{"compound": "orthorhombic Cs2Hf2O5", "space_group": "Fddd", "method": "GGA-PBE", "density [g/cm³]": 5.98, "energy above competing phases [meV/atom]": 116, "cohesive energy [eV/atom]": 5.99}
{"compound": "monoclinic BiHgScS4", "space_group": "C2/m", "method": "r²SCAN", "formation energy [eV/atom]": -0.99}
{"compound": "tetragonal CsLi3Hg2S4", "space_group": "I-4m2", "method": "G0W0 with spin-orbit coupling", "theoretical band gap [eV]": 2.66}
{"compound": "tetragonal AcCuS2", "space_group": "P4/nmm", "method": "r²SCAN", "theoretical band gap [eV]": 0.00}
{"compound": "tetragonal KAgO", "space_group": "I4/mmm", "method": "HSE", "theoretical least direct gap [eV]": 2.94}
{"compound": "rhombohedral LaPa2Zn9", "space_group": "R-3m", "method": "r²SCAN", "density [g/cm³]": 9.09, "energy above competing phases [meV/atom]": 34, "cohesive energy [eV/atom]": 2.70, "states at Fermi level [per eV per atom]": 0.54}
{"compound": "triclinic Ir2F9", "space_group": "P1", "method": "r²SCAN", "volume [Å³/atom]": 13.7}
{"compound": "orthorhombic Li2VO3", "space_group": "Fddd", "method": "r2SCAN+U", "largest atomic moment [μB]": 0.78, "magnetisation [T]": 0.00, "lead of parallel spins over the best other order [meV per magnetic atom]": -8}
{"compound": "PbO", "space_group": "R3m", "method": "r2SCAN+rVV10", "volume [Å³/atom]": 18.3, "experiment": "PbO (P4/nmm): volume = 19.88 Å³/atom (300 K, diffraction)"}
{"compound": "tetragonal Co4MnSe4", "space_group": "P-42m", "method": "r²SCAN", "largest atomic moment [μB]": 4.00, "magnetisation [T]": 0.33, "size of the spin polarisation at Fermi level [%]": 100, "lead of parallel spins over the best other order [meV per magnetic atom]": -97}
{"compound": "orthorhombic Sr2Ta2O7", "space_group": "Cmc21", "method": "r²SCAN", "volume [Å³/atom]": 14.0, "experiment": "volume = 13.84 Å³/atom (diffraction)"}
{"compound": "Cr2O3F", "space_group": "Cmcm", "method": "r2SCAN+U", "largest atomic moment [μB]": 2.24, "magnetisation [T]": 0.97, "size of the spin polarisation at Fermi level [%]": 100, "lead of parallel spins over the best other order [meV per magnetic atom]": 34}
{"compound": "BiScO2Br2", "space_group": "P4mm", "method": "r2SCAN+rVV10", "formation energy [eV/atom]": -2.13}
{"compound": "SrClF", "space_group": "R-3m", "method": "HSE", "theoretical least direct gap [eV]": 6.86}
{"compound": "Cs2AuBi", "space_group": "Pmma", "method": "HSE", "theoretical least direct gap [eV]": 0.58}
{"compound": "tetragonal GdBiTe", "space_group": "I4/mmm", "method": "r2SCAN+rVV10", "formation energy [eV/atom]": -1.20}
{"compound": "tetragonal Ag2MnOF4", "space_group": "P4/m", "method": "r2SCAN+U", "largest atomic moment [μB]": 2.39, "magnetisation [T]": 0.00, "lead of parallel spins over the best other order [meV per magnetic atom]": -95}
{"compound": "rhombohedral Cs2K3AgAs2", "space_group": "R3m", "method": "r2SCAN+rVV10", "density [g/cm³]": 3.88, "energy above competing phases [meV/atom]": 5, "cohesive energy [eV/atom]": 2.19}
{"compound": "half-Heusler TiPdSn", "space_group": "F-43m", "method": "HSE", "theoretical band gap [eV]": 0.73}
{"compound": "rhombohedral SrCoF6", "space_group": "R-3m", "method": "r2SCAN+U", "formation energy [eV/atom]": -2.76}
{"compound": "trigonal NiZrSe2", "space_group": "P3m1", "method": "r²SCAN", "theoretical band gap [eV]": 0.00}
{"compound": "K2Be2O3", "space_group": "I213", "method": "r²SCAN", "volume [Å³/atom]": 15.2}
{"compound": "orthorhombic Cs2TlCuF6", "space_group": "Cmmm", "method": "r²SCAN", "formation energy [eV/atom]": -2.40}
{"compound": "triclinic Sc2Fe", "space_group": "P-1", "method": "r²SCAN", "remark": "the magnetic order is undecided", "net magnetic moment [μB/atom]": 0.00}
{"compound": "tetragonal MnFeScO4", "space_group": "P-4m2", "method": "r²SCAN", "formation energy [eV/atom]": -2.52}
{"compound": "10H-SiC", "space_group": "P3m1", "method": "r²SCAN", "net magnetic moment [μB/atom]": 0.00}
{"compound": "monoclinic Mn5Co10Sn2Sb3", "space_group": "C2/m", "method": "r²SCAN", "net magnetic moment [μB/atom]": 1.40}
{"compound": "cubic Hf8Fe4B", "space_group": "Fd-3m", "method": "r²SCAN", "net magnetic moment [μB/atom]": 0.00}
{"compound": "Gd2MgZn", "space_group": "P4/mmm", "method": "GGA-PBE", "largest atomic moment [μB]": 7.13, "magnetisation [T]": 1.69, "size of the spin polarisation at Fermi level [%]": 3, "lead of parallel spins over the best other order [meV per magnetic atom]": 5.6}
{"compound": "FeBe4Al", "space_group": "F-43m", "method": "HSE", "theoretical band gap [eV]": 0.00}
{"compound": "cubic Ca3N2", "method": "r²SCAN", "density [g/cm³]": 2.66, "energy above competing phases [meV/atom]": -63, "cohesive energy [eV/atom]": 4.12, "experiment": "density = 2.6 g/cm³ (298 K)"}
{"compound": "tetragonal Na2LaSbO", "space_group": "P4/mmm", "method": "GGA-PBE", "density [g/cm³]": 4.79, "cohesive energy [eV/atom]": 3.91, "states at Fermi level [per eV per atom]": 0.02}